DFT results

Crystal, Symmetry, Case, Method, Result, lab value
TiNbIr2, I4/mmm, -, r2SCAN, computed energy band gap 0.00 eV, -
Ni₄CaO₈, R3̄m, -, "r²SCAN+DMFT at 600 K, paramagnetic", "largest equal-time local moment ⟨m_z²⟩^(1/2) from dynamical mean-field theory (DMFT) 1.84 μB; largest long-time local moment (z component, paramagnetic DMFT) 1.78 μB", -
AlB2-type YB₂, -, -, r2SCAN, critical strain at the ideal tensile strength 28 %; σ_ideal (tension ∥ c) 37.6 GPa, -
Be₂MgSe₃, Cmc2₁, (0 1 0)-oriented surface, r2SCAN, surface formation energy 0.47 J/m^2, -
δ′-Ti₂N, -, (0 0 1)-oriented surface, r2SCAN, surface formation energy 2.06 J/m^2, -
InAsO4, I41/a, -, AFQMC on cohesion (with the RPA's size correction), AFQMC atomization energy per atom 4.41 eV/atom; relative correlation contribution to the cohesive energy 50.5 %, -
CrTlTe₂, P3̄m1, -, "r²SCAN+DMFT at 600 K with a fixed double counting, paramagnetic", "energy gap from paramagnetic DMFT 0.0 eV; largest equal-time local moment ⟨m_z²⟩^(1/2) from dynamical mean-field theory (DMFT) 3.60 μB; largest long-time local moment (z component, paramagnetic DMFT) 3.40 μB", -
Ti5CuSb3, P63/mcm, (11-22) surface, r2SCAN, surface formation energy 1.45 J/m^2, -
ZnLiBO₃, Cc, -, AFQMC on cohesion (with the RPA's size correction), AFQMC atomization energy per atom 5.178 eV/atom; relative correlation contribution to the cohesive energy 30 %, -
CdLiAs, P4/nmm, -, r2SCAN, net magnetization 0.00 Bohr magnetons per atom, -
C₆H₆O₈N₄, P1̄, -, r²SCAN+rVV10, volume per atom 8.6 Å³/atom, "volume 9.03 Å³/atom (200 K, diffraction)"
Ga₂CoMg, P2₁/c, -, r2SCAN, volume per atom 14.9 Å³/atom, -